Computed values

formula; space group; system; theory; remark; result; expt.
B1 chromium monocarbide; -; -; GGA-PBE; -; "density of states within about 0.2 eV of the Fermi level 1.108 states/eV per atom; mean Fermi velocity 3.051 10⁵ m/s"; -
VWO5; I4mm; at 2.5 gigapascals; GGA-PBEsol; -; density of states within about 0.2 eV of the Fermi level 0.304 states/eV per atom; -
LuNi5; P6/mmm; -; r2SCAN meta-GGA; -; "density of states within about 0.2 eV of the Fermi level 0.777 states/eV per atom; spin polarisation near the Fermi level -56.11 %; largest spin moment on one atom 0.481 μB"; -
YbSi; Cmcm; (100) in-plane biaxial strain of +1%; GGA-PBE; doubtful; "density of states within about 0.2 eV of the Fermi level 0.397 states/eV per atom; mean Fermi velocity 3.974 10⁵ m/s; energy relative to the unstrained cell 1.667 meV/atom"; -
CuZnO2; P-4m2; +3% biaxial strain in the (001) plane; PBEsol+D3(BJ); -; density of states within about 0.2 eV of the Fermi level 0.599 states/eV per atom; -
TiOHCl; Pmm2; (001) in-plane biaxial strain of +1.6%; r2SCAN meta-GGA; -; "density of states within about 0.2 eV of the Fermi level 0.115 states/eV per atom; spin polarisation near the Fermi level 47.18 %; largest spin moment on one atom 1.621 μB"; -
Na3Bi2; C2/c; -; DFT-LDA; doubtful; density of states within about 0.2 eV of the Fermi level 0.277 states/eV per atom; -
In2TiMoO6; P4/mmm; -; GGA-PBE; doubtful; density of states within about 0.2 eV of the Fermi level 0.469 states/eV per atom; -
ordered Ta0.5Nb0.5N; Pmc21; -; GGA-PBE; -; density of states within about 0.2 eV of the Fermi level 0.295 states/eV per atom; -
RuSi2; Fm-3m; -; r2SCAN meta-GGA; -; "density of states within about 0.2 eV of the Fermi level 0.692 states/eV per atom; mean Fermi velocity 6.116 10⁵ m/s"; -
Ir3MnN; Pm-3m; same cell size and shape as Ir3CdN; GGA-PBE; -; "density of states within about 0.2 eV of the Fermi level 0.919 states/eV per atom; spin polarisation near the Fermi level -4.61 %; largest spin moment on one atom 4.174 μB"; -
vanadyl molybdate; I4mm; same cell size and shape as HfMoO5; GGA-PBEsol; -; density of states within about 0.2 eV of the Fermi level 0.372 states/eV per atom; -
CuSbF4; Cmmm; at 8 gigapascals; SCAN; doubtful; density of states within about 0.2 eV of the Fermi level 0.498 states/eV per atom; -
Fe2Mn; I4/mmm; -; GGA-PBEsol; doubtful; "density of states within about 0.2 eV of the Fermi level 1.144 states/eV per atom; mean Fermi velocity 3.231 10⁵ m/s; spin polarisation near the Fermi level -10.56 %; largest spin moment on one atom 1.497 μB"; -
ZnGePAs; P3m1; -; rSCAN; -; density of states within about 0.2 eV of the Fermi level 0.061 states/eV per atom; -
Co3Au3Sn2; Amm2; -; WC; -; "density of states within about 0.2 eV of the Fermi level 1.168 states/eV per atom; spin polarisation near the Fermi level -62.56 %; largest spin moment on one atom 1.539 μB"; -
Pb3Si2C3; Pm; -; PBE+SOC; -; density of states within about 0.2 eV of the Fermi level 0.292 states/eV per atom; -
CaHfNi2C2; P-4m2; (001) in-plane biaxial strain of -2%; DFT-LDA; -; "density of states within about 0.2 eV of the Fermi level 0.400 states/eV per atom; mean in-plane stress, positive in tension -9.147 GPa"; -
Sr2N; R-3m; -; GGA-PBEsol; -; "density of states within about 0.2 eV of the Fermi level 0.323 states/eV per atom; mean Fermi velocity 4.671 10⁵ m/s"; -
Hf3Ir; P63/mmc; at 5 gigapascals; GGA-PBE; -; density of states within about 0.2 eV of the Fermi level 1.083 states/eV per atom; -
CrMoN2; P4/mmm; -; LDA (VWN); -; "density of states within about 0.2 eV of the Fermi level 0.780 states/eV per atom; mean Fermi velocity 3.626 10⁵ m/s; spin polarisation near the Fermi level 13.65 %; largest spin moment on one atom 2.166 μB"; -
SnSi3C2Ge2; Cm; -; r2SCAN meta-GGA; -; density of states within about 0.2 eV of the Fermi level 0.027 states/eV per atom; -
copper germanium telluride; Imm2; (100) in-plane biaxial strain of -1%; GGA-PBE; -; density of states within about 0.2 eV of the Fermi level 0.187 states/eV per atom; -
Ni2PI; P-6m2; -; PBE+D2; -; "density of states within about 0.2 eV of the Fermi level 0.824 states/eV per atom; mean Fermi velocity 3.468 10⁵ m/s"; -
FeLiOS; P4/nmm; -; GGA-PBEsol; not the ground state; "density of states within about 0.2 eV of the Fermi level 0.826 states/eV per atom; spin polarisation near the Fermi level -1.03 %; largest spin moment on one atom 3.549 μB"; -
iron selenide; P63/mmc; same cell size and shape as MnSe; GGA-PBE; -; "density of states within about 0.2 eV of the Fermi level 1.274 states/eV per atom; mean Fermi velocity 1.323 10⁵ m/s; largest spin moment on one atom 3.143 μB"; -
CoPd; R-3m; at 1.5 gigapascals; GGA-PBEsol; -; "density of states within about 0.2 eV of the Fermi level 1.085 states/eV per atom; mean Fermi velocity 3.573 10⁵ m/s; spin polarisation near the Fermi level -73.80 %; largest spin moment on one atom 1.877 μB"; CoPd (phase not stated) at ambient pressure: ordered moment 2 μB (for Co, neutron diffraction)
VNiSi; F-43m; -; GGA-PBE; -; "density of states within about 0.2 eV of the Fermi level 1.339 states/eV per atom; mean Fermi velocity 1.332 10⁵ m/s; spin polarisation near the Fermi level 83.58 %; largest spin moment on one atom 0.743 μB"; -
BePbSeS; Pmm2; -; r2SCAN meta-GGA; -; density of states within about 0.2 eV of the Fermi level 0.039 states/eV per atom; -
HoAgSe2; I41/amd; -; GGA-PBEsol; doubtful; "density of states within about 0.2 eV of the Fermi level 0.776 states/eV per atom; spin polarisation near the Fermi level -83.23 %"; -
ZrW4N5; I4/m; -; GGA-PBE; doubtful; density of states within about 0.2 eV of the Fermi level 0.360 states/eV per atom; -
NiFe; Cm; -; GGA-PBE; -; "density of states within about 0.2 eV of the Fermi level 0.793 states/eV per atom; spin polarisation near the Fermi level -57.97 %; largest spin moment on one atom 2.700 μB"; NiFe (alloy, Fm-3m): ordered moment 2.6 μB (for Fe, neutron diffuse scattering)